{"formula": "Zn3CS", "sg": "R32", "xc": "HSE06@PBE", "calculated minimum direct energy gap [eV]": 2.322}
{"formula": "gallium selenide (GaSe)", "case": "2D form, in-plane εxx = εyy = +0.8%", "xc": "DFT (PBEsol)", "average distance from each atom to its closest neighbor [Å]": 2.460, "thickness between the outermost atoms [Å]": 4.782, "shortest center-to-vertex distance in the Se coordination polyhedron [Å]": 2.477, "largest Se–ligand distance in the first coordination shell [Å]": 2.477}
{"formula": "IrCuAl", "sg": "P3m1", "case": "at 9 GPa", "xc": "LAK", "average volume per atom [Å³/atom]": 13.3}
{"formula": "h-boron nitride", "sg": "P6_3/mmc", "case": "+1.5% (0001) biaxial strain", "experimental value": "unstrained BN (hexagonal layered (h-BN), P63/mmc): highest zone-centre phonon = 1365 cm⁻¹ (powder, Raman spectroscopy)", "xc": "GFN1-xTB (tight binding)", "remark": "without LO-TO splitting", "highest-frequency Γ mode without LO–TO splitting [1/cm]": 1168}
{"formula": "PtLiSi", "sg": "F-43m", "case": "+3% biaxial strain in the (001) plane", "xc": "AM05", "lowest zone-centre optic mode frequency (negative when imaginary) [1/cm]": 246.9}
{"formula": "ZrW2MoSe8", "sg": "P-6m2", "xc": "DFT (PBE)", "remark": "doubtful: it includes the strain energy of another functional's geometry", "formation enthalpy [eV/atom]": -0.67}
{"formula": "CoPt2NiAl4", "sg": "I4mm", "case": "+1% biaxial strain in the (001) plane", "xc": "PET-OMat-S (machine-learned potential)", "E_strained − E_unstrained [meV per atom]": 0.420, "mean in-plane stress σ∥ (positive = tensile) [GPa]": 0.521}
{"formula": "SnGeAs2", "sg": "P3m1", "xc": "DFT (PBE)", "calculated bandgap energy [eV]": 0.00}
{"formula": "Cd4S2SeTe", "sg": "P3m1", "xc": "DFT (PBEsol)", "bulk modulus B [GPa]": 52}
{"formula": "NiAg", "sg": "R-3m", "xc": "DFT-LDA", "lowest zone-centre optic mode frequency (negative when imaginary) [1/cm]": 114.8}
{"formula": "ScSbSe2Te", "sg": "R3m", "xc": "PET-MAD-S 1.6+D3(BJ) (machine-learned potential)", "average volume per atom [Å³/atom]": 27.2}
{"formula": "Bi2TeSe", "sg": "P3m1", "case": "-3% uniaxial strain along [1-100]", "xc": "GFN1-xTB (tight binding)", "average volume per atom [Å³/atom]": 28.6}
{"formula": "MnLi2Sn", "sg": "Fm-3m", "xc": "DFT-LDA", "density of electronic states g(E) within roughly 0.2 eV on either side of the Fermi level [states/eV per atom]": 0.582, "average electron speed at the Fermi level [10⁵ m/s]": 4.487, "DOS spin polarization near EF [%]": -48.02, "largest atomic spin magnetic moment [Bohr magnetons]": 3.545}
{"formula": "SiC7", "sg": "P-43m", "case": "+2.4% (001) biaxial strain", "xc": "r2SCAN meta-GGA", "lowest zone-centre optic mode frequency (negative when imaginary) [1/cm]": 534.0}
{"formula": "GeSi3", "sg": "R3m", "case": "-2% (0001) biaxial strain", "xc": "DFT (PBE)", "average volume per atom [Å³/atom]": 20.5}
{"formula": "CaSrTi2O6", "sg": "P4/mmm", "xc": "PET-OMAD-S (machine-learned potential)", "average volume per atom [Å³/atom]": 11.5}
{"formula": "NiAs-type manganese selenide", "case": "+3% (0001) biaxial strain", "experimental value": "unstrained MnSe (P63mc): volume = 24.70 Å³/atom (diffraction)", "xc": "DFT (PBE)", "average volume per atom [Å³/atom]": 19.8}
{"formula": "Pb2HfTiO6", "sg": "P4mm", "xc": "DFT (PBE)", "remark": "without LO-TO splitting", "highest-frequency Γ mode without LO–TO splitting [1/cm]": 762}
{"formula": "Mo4SSeTe6", "sg": "Pm", "xc": "rev-vdW-DF2", "average volume per atom [Å³/atom]": 23.9}
{"formula": "Pb2MgSn2Te5", "sg": "P4mm", "xc": "PET-MAD-S 1.6 (machine-learned potential)", "average volume per atom [Å³/atom]": 31.8}
{"formula": "Rb2NiTe2", "sg": "Immm", "case": "strained +4.5% in shear between [100] and [010]", "xc": "DFT (PBE)", "E_strained − E_unstrained [meV per atom]": 2.949, "tangential stress [GPa]": 0.602}
{"formula": "PbAl2S4", "sg": "Cccm", "case": "-1% (001) biaxial strain", "xc": "DFT (PBEsol)", "largest Al–ligand distance in the first coordination shell [Å]": 2.288, "strain component in the direction normal to (001) [%]": 0.782}
{"formula": "Sc3TlB", "sg": "Pm-3m", "case": "under 6 GPa", "experimental value": "Sc3TlB (antiperovskite, Pm-3m) at ambient pressure: a = 4.52 Å", "xc": "r2SCAN meta-GGA", "unit cell dimension a [Å]": 4.581, "crystallographic density Dx [g cm⁻³]": 6.048, "average distance from each atom to its closest neighbor [Å]": 2.480, "⟨dNN⟩ (Tl site, 12-fold coordination) [Å]": 3.239}
{"formula": "Fe2PtNi9", "sg": "P4/mmm", "xc": "SCAN", "density of electronic states g(E) within roughly 0.4 eV on either side of the Fermi level [states/eV per atom]": 0.805, "DOS spin polarization near EF [%]": -59.30, "largest atomic spin magnetic moment [Bohr magnetons]": 3.131}